DFT results

FePb2TaO6 in I4/m was studied in PBEsol+SOC (remark: not the ground state), where its net magnetic moment equals 0.50 μB per atom.
Within HSE06+D3, monoclinic C$_3$Cl$_3$N$_3$ in C2/c (P = 4 GPa) is found to have a lattice constant a of 12.43 Å, a lattice constant b of 7.107 Å, a lattice constant c of 6.861 Å, a density of 2.344 g/cm³, a mean distance to the nearest neighbour of 1.442 Å and a shortest distance from N to its first shell of neighbours of 1.320 Å.
monoclinic Hf$_2$NbSnS$_8$ in P2/m was studied in rVV10 (remark: without LO-TO splitting), where its highest zone-center phonon frequency equals 326 cm⁻¹.
Within r2SCAN meta-GGA, orthorhombic Ca$_3$YNP$_2$ in Immm is found to have a volume of 22.3 Å³ per atom.
cubic SnO$_2$ in Fd$\bar{3}$m ([110], [001] shear strain component = +4.5%) was studied in HSE06@PBE, where its theoretical band gap equals 3.50 eV. When unstrained SnO2 (phase not stated) is measured, the band gap is 3.5 eV (before swift heavy ion irradiation).
β-GaSe in P6$_3$/mmc (-0.5% strain applied along the [0001] axis) was studied in SevenNet-0+D3(BJ) (machine-learned potential), where its energy relative to the unstrained cell equals 0.082 meV/atom and its uniaxial stress, positive in tension equals -0.213 GPa.
tetragonal Co$_3$AgNi$_4$ in P4/mmm (in the Co$_3$CuNi$_4$ lattice) was studied in r2SCAN meta-GGA, where its mean distance to the nearest neighbour equals 2.414 Å and its mean distance from the Ag site to its 12 nearest neighbours equals 2.601 Å.
Within HSE06 hybrid DFT, Ta3Cr2Mo4 in P-3m1 (+2.25% uniaxial strain along [1-100], other dimensions held) is found to have a theoretical band gap of 0.00 eV.
Within rigid-ion Morse (force field), beta-Al2TiO5 in Cmcm (-2.4% biaxial strain in the (001) plane) (remark: doubtful: it relaxed to a cell whose proportions differ from the given one's by over 8%) is found to have an energy relative to the unstrained cell of 15.62 meV/atom and a mean in-plane stress, positive in tension of -10.48 GPa.
C18H10Cl2O2S2 in P-1 (-1.2% uniaxial strain along [100]) was studied in HSE06+D3(BJ), where its volume equals 11.1 Å³ per atom. As measured, unstrained C18H10Cl2O2S2 (P-1) has a volume of 11.20 Å³/atom (130 K, diffraction).
Within SevenNet-l3i5+D3(BJ) (machine-learned potential), BiSF in P3m1 is found to have a formation energy of -1.32 eV per atom.
Within r2SCAN meta-GGA, hexagonal Ti$_3$Ni$_{13}$ in P$\bar{6}$m2 (remark: doubtful: it includes the strain energy of another functional's geometry) is found to have a formation energy of -0.31 eV per atom.